Q: What does SevenNet-0 (machine-learned potential) give for Cr2O9S in Cmmm?
A: The isotropic shear modulus μ (Hill approximation) is 86.34 GPa, the Young's modulus E in the Hill approximation is 207.9 GPa, the Hill-averaged Poisson ratio is 0.204, the longitudinal sound speed in the polycrystalline material is 8.450 km/s, the polycrystalline transverse sound velocity is 5.154 km/s and the Debye temperature ΘD from the average sound velocity is 741.8 K.

Q: What does HSE06@PBE give for ordered Cd0.5Zn0.5Se0.75Te0.25 in Cm (-4.5% biaxial strain parallel to (001))?
A: The calculated band-gap energy is 0.88 eV.

Q: What does HSE06@PBE give for ordered In0.25Ga0.5Al0.25P in Pm?
A: The calculated Eg^dir is 2.039 eV.

Q: What does GLLB-SC give for ordered MoSe0.25Te1.75 in P3m1?
A: The reciprocal of the direction-averaged inverse hole effective mass is 1.647 m0.

Task: estimate the GFN1-xTB (tight binding) result for hexagonal close-packed Ru (+1.5% biaxial strain parallel to (10-10), zero out-of-plane strain).
Answer: strain energy per atom 10.57 meV per atom and direction-averaged in-plane stress σip (positive for tension) 7.362 GPa

Task: estimate the r²SCAN result for CGe2SnZr2 in I-4m2 (-3% biaxial strain parallel to (001)).
Answer: relative change in the (001) interplanar spacing 4.552 %

Task: estimate the GGA-PBEsol result for LuO8Si2Ta in I-4m2 (remark: without LO-TO splitting).
Answer: top zone-centre optical mode 1048 cm-1

Q: What does GGA-PBEsol give for Ni2Si2Y in I4/mmm (+2.25% biaxial strain parallel to (001))?
A: The lattice parameter a is 4.013 angstrom, the c-axis lattice parameter is 9.262 angstrom, the D_calc is 5.843 g/cm^3, the mean nearest-neighbor separation is 2.448 angstrom, the minimum first-shell coordination distance d_min of Si is 2.294 angstrom and the longest center-to-vertex distance in the Si coordination polyhedron is 2.408 angstrom.
When unstrained Ni2Si2Y (I4/mmm) is measured, a = 3.963, c = 9.544 Å (powder X-ray diffraction).

Task: estimate the SCAN result for BiHf2KO6 in Pmm2 (uniaxial strain ∥ [010]: +3%).
Answer: strain energy per atom 7.664 meV per atom and uniaxial tensile stress (negative in compression) 5.805 GPa

Q: What does HSE06@PBE give for MgCdSn2O6 in R3 (+4.5% uniaxial strain along [0001], other dimensions held)?
A: The calculated band-gap energy is 3.20 eV.

Q: What does HSE03 give for ordered Sc0.5Al0.5N in P3m1 (keeping the InAlN2 lattice)?
A: The calculated Eg^dir is 4.078 eV.

Q: What does HSE06@PBE give for fluorite-type F2Pb (sheared by +3% between the [110] and [001] axes)?
A: The calculated band-gap energy is 5.73 eV.
When unstrained F2Pb (CaF2 type, Fm-3m) is measured, the band gap is 5.0 eV (approximate).

Task: estimate the GGA-PBEsol result for ReS4Zn in P2/m (pressure: 6 GPa).
Answer: V/N 15.8 A^3/atom

Q: What does GGA-PBEsol give for alpha-Br3CsPb?
A: The calculated band-gap energy is 1.68 eV.

Task: estimate the GGA-PBEsol result for Nb3CN2 in P-3m1.
Answer: density of electronic states g(E) within roughly 0.2 eV on either side of the Fermi level 0.434 states/eV per atom

Q: What does PBE+D3(BJ) give for alpha-MgCl2 in R-3m?
A: The elastic modulus C33 is 23.79 GPa, the elastic modulus C44 is 5.19 GPa and the Hill-averaged Poisson ratio is 0.261.